{"formula": "orthorhombic K₂Mn₃F₈", "sg": "Cmmm", "xc": "r2SCAN+U", "largest atomic magnetic moment [μB]": 4.22, "magnetization [T]": 0.00, "energy of the lowest non-ferromagnetic order relative to the ferromagnetic state [meV per magnetic atom]": -27}
{"formula": "Al4TiO8", "sg": "C2/m", "xc": "r²SCAN", "density [g/cc]": 3.57, "decomposition energy (negative if stable) [meV/atom]": 21, "cohesive energy Ec [eV atom⁻¹]": 6.50}
{"formula": "WSeS", "sg": "P-3m1", "case": "interstitial Na", "xc": "a hydrogen-like model (on r2SCAN+rVV10's band mass)", "remark": "a hydrogen-like estimate", "donor ionisation energy EC − ED calculated with HSE06 [eV]": 0.07, "ionisation energy of the defect's deepest level with respect to the nearer band edge (HSE06) [eV]": 0.07}
{"formula": "tetragonal La₁₆TiCu₁₅Sb₃₂", "sg": "I4̄2m", "xc": "r2SCAN+rVV10", "incompressibility [GPa]": 72}
{"formula": "Li24FeNb7O32", "sg": "R3m", "case": "element: Fe", "xc": "a learned potential, harmonic, on a structure that the potential relaxed and DFT didn't", "lowest Γ-point optical phonon frequency from a machine-learned potential (negative if imaginary) [1/cm]": 122, "highest Γ-point phonon frequency without LO-TO splitting (machine-learning potential) [1/cm]": 846, "lowest cell-doubling zone-boundary phonon frequency (MLIP, imaginary modes shown as negative) [1/cm]": 81, "frequency of the most unstable phonon mode with a machine-learned interatomic potential (negative, or 0 if all modes are stable) [1/cm]": 0, "phonon ω_max (MLIP) [1/cm]": 862, "MLIP-predicted mean phonon wavenumber [1/cm]": 390}
{"formula": "tetragonal Ta₁₁Ru₄", "sg": "P4₂/mnm", "xc": "PBEsol", "volume per atom [Å³/atom]": 16.6}
{"formula": "orthorhombic Ag₃AsS₄", "sg": "Pmn2₁", "xc": "r2SCAN+rVV10", "volume per atom [Å³/atom]": 21.8, "experiment": "volume = 22.33 Å³/atom (diffraction)"}
{"formula": "K4MnF6", "sg": "R-3c", "case": "neutral Mn vacancy", "xc": "r2SCAN+U", "change in net spin moment caused by a single vacancy [μB]": -7}
{"formula": "monoclinic Hf₂TaC₂", "sg": "C2/c", "case": "B interstitial (Bᵢ)", "xc": "r²SCAN", "B binding energy (one added atom) [eV]": 1.43, "volume occupied by a single inserted B atom [Å^3]": 2.8, "total magnetic moment of the cell with one extra B atom relative to the pristine cell [μB]": 0.00}
{"formula": "tetragonal HfZn₂Al", "sg": "P4/mmm", "case": "(112)-oriented surface", "xc": "r²SCAN", "E_vac − EF [eV]": 4.12}
{"formula": "Hf4NiN2", "sg": "Cmcm", "case": "(023) surface, no spin", "xc": "r²SCAN", "surface energy σ [J/m²]": 2.24}
{"formula": "inverse spinel NiAl₂O₄", "sg": "Imma", "xc": "r2SCAN+U+rVV10", "density [g/cc]": 4.53, "decomposition energy (negative if stable) [meV/atom]": 20, "experiment": "NiAl2O4 (Fd-3m): density = 4.45 g/cm³ (293 K)"}
{"formula": "LiMgAs", "sg": "F-43m", "xc": "r2SCAN+rVV10", "volume per atom [Å³/atom]": 19.4}
{"formula": "rhombohedral MgHfN₂", "sg": "R3̄m", "xc": "r²SCAN", "density [g/cc]": 8.54, "decomposition energy (negative if stable) [meV/atom]": 13, "cohesive energy Ec [eV atom⁻¹]": 6.08}
{"formula": "TiGeO4", "sg": "P-421m", "case": "(101) surface", "xc": "r2SCAN+rVV10", "surface energy σ [J/m²]": 1.27}
{"formula": "Ag2HgSnTe3S", "sg": "P1", "case": "(001) surface", "xc": "r2SCAN+rVV10", "remark": "may be polar", "surface energy σ [J/m²]": 0.39}